Calculations on a sheet of ScBCO with PET-OMat-S (machine-learned potential) (remark: without LO-TO splitting) yield an ω_max(Γ) of 750 cm-1.
Calculations on tetragonal ZrO₂ with PET-OMAD-S (machine-learned potential) (remark: without LO-TO splitting) yield an ω_max(Γ) of 632 cm-1. In experiments on ZrO2 (P42/nmc), the highest zone-centre phonon is 648 cm⁻¹ (tetragonal, powder, Raman spectroscopy).
With DFT (PBEsol), we obtain for InAl4N5 (R3m) (remark: without LO-TO splitting) an ω_max(Γ) of 840 cm-1.
With GFN1-xTB (tight binding), we obtain for GaAl₂As₃ (P3m1) (remark: without LO-TO splitting) an ω_max(Γ) of 349 cm-1.
Calculations on ordered AlSb₀.₂₅P₀.₇₅ (P-43m) (+2% strain along [001], no Poisson relaxation) with AM05 (remark: without LO-TO splitting) yield an ω_max(Γ) of 394 cm-1.
With GFN1-xTB (tight binding), we obtain for ordered Si₀.₅Ge₀.₅ (P1) (at 2.5 GPa) (remark: without LO-TO splitting) an ω_max(Γ) of 397 cm-1. In experiments on Si0.5Ge0.5 (diamond-type random alloy, Fd-3m), the highest zone-centre phonon is 490 cm⁻¹ (film, 300 K, Raman scattering).
Calculations on ordered AlSe₀.₅S₀.₅ (Pmn2₁) with SevenNet-0 (machine-learned potential) (remark: doubtful: it relaxed to a cell whose proportions differ from the given one's by over 8%; without LO-TO splitting) yield an ω_max(Γ) of 411 cm-1.
With DFT (PBEsol), we obtain for hexagonal CoS (remark: without LO-TO splitting) an ω_max(Γ) of 320 cm-1.
With PET-MAD-S 1.6 (machine-learned potential), we obtain for Pd₄Ga₃Si (R3) (remark: without LO-TO splitting) an ω_max(Γ) of 318 cm-1.
Calculations on CdZnSSe (Pmm2) (+1.6% uniaxial strain along [001]) with DFT (PBE) (remark: without LO-TO splitting) yield an ω_max(Γ) of 255 cm-1.
Calculations on SnZrTe₃ (R3m) with SevenNet-l3i5 (machine-learned potential) (remark: without LO-TO splitting) yield an ω_max(Γ) of 179 cm-1.
With DFT (PBE), we obtain for C40 CrSi₂ (at 3 GPa) (remark: without LO-TO splitting) an ω_max(Γ) of 477 cm-1. In experiments on CrSi2 (P6422) at ambient pressure, the highest zone-centre phonon is 456 cm⁻¹ (single crystal, 295 K, circularly polarised Raman).
With GFN1-xTB (tight binding), we obtain for ordered Ge₀.₂₅Si₀.₇₅ (P-4m2) ((100) in-plane biaxial strain of +1.5%) (remark: without LO-TO splitting) an ω_max(Γ) of 425 cm-1. When Ge0.25Si0.75 (diamond-type random alloy, Fd-3m) is measured, the highest zone-centre phonon is 502 cm⁻¹ (film, 300 K, Raman scattering).
With PET-OMAD-S (machine-learned potential), we obtain for RuPt (P4/mmm) ((001) in-plane biaxial strain of +1.6%) (remark: without LO-TO splitting) an ω_max(Γ) of 197 cm-1.
With GFN1-xTB (tight binding), we obtain for PtS2 (P-3m1) (remark: without LO-TO splitting) an ω_max(Γ) of 261 cm-1. Measurements on PtS2 (P-3m1) find a highest zone-centre phonon of 343 cm⁻¹ (film, Raman).
Calculations on Cd₃Hg₃SSe₅ (P3m1) with Stillinger-Weber (force field) (remark: without LO-TO splitting) yield an ω_max(Γ) of 351 cm-1.
Calculations on In₂GaAuSb₄ (R3m) with PET-OMat-S (machine-learned potential) (remark: without LO-TO splitting) yield an ω_max(Γ) of 194 cm-1.
With Tersoff (force field), we obtain for 3C-SiC (F-43m) (+3% biaxial strain in (001), no Poisson relaxation) (remark: without LO-TO splitting) an ω_max(Γ) of 920 cm-1. When unstrained SiC (3C (zinc blende), F-43m) is measured, the highest zone-centre phonon is 797.5 cm⁻¹ (292 K, FTIR reflectance).
With DFT (PBEsol), we obtain for ordered InSe₀.₇₅S₀.₂₅ (Pm-3m) (+3% strain along [111], no Poisson relaxation) (remark: without LO-TO splitting) an ω_max(Γ) of 146 cm-1.
With DFT (LDA), we obtain for PtS (P42/mmc) (+5.4% shear strain between [110] and [001]) (remark: without LO-TO splitting) an ω_max(Γ) of 483 cm-1.
Calculations on LaGaGe (I4₁md) with DFT (PBEsol) (remark: without LO-TO splitting) yield an ω_max(Γ) of 260 cm-1.
With DFT (PBEsol), we obtain for SrCl₂ (Pnnm) (remark: without LO-TO splitting) an ω_max(Γ) of 230 cm-1.
Calculations on SnSb (P6/mmm) (at 6 GPa) with DFT (LDA) (remark: without LO-TO splitting) yield an ω_max(Γ) of 164 cm-1.
Calculations on AuAgMg₂ (Fm-3m) with MACE-MPA-0 (machine-learned potential) (remark: without LO-TO splitting) yield an ω_max(Γ) of 227 cm-1.